1. C1 N4 Nb4 Ta1 (P-6m2), S-for-N substitution (next to 6 Nb), substituted fraction x = 1/16: DFT-PBE lattice constant a 2.995 angstrom, c 14.53 angstrom, average distance from the dopant site to its 6 nearest neighbors 2.361 angstrom, atomic volume change ΔΩ/Ω$_0$ 2.155 %
2. Al1 Nb1 (Cmmm): DFT-PBEsol lattice constant a 3.999 angstrom, lattice constant b 12.87 angstrom, c 3.831 angstrom, crystal density 6.060 g/cm^3, mean nearest-neighbour (NN) spacing 2.769 angstrom, smallest interatomic separation 2.769 angstrom
3. FeNi5Ga2N2 (I4/mmm): DFT-PBE lattice constant a 5.375 angstrom, c 7.538 angstrom
4. B19 TiPt (Pmma): DFT-PBE lattice constant a 4.633 angstrom, lattice constant b 2.775 angstrom, c 4.881 angstrom; vs expt.: a = 4.59 Å (powder, X-ray diffraction, on the paper's own axes)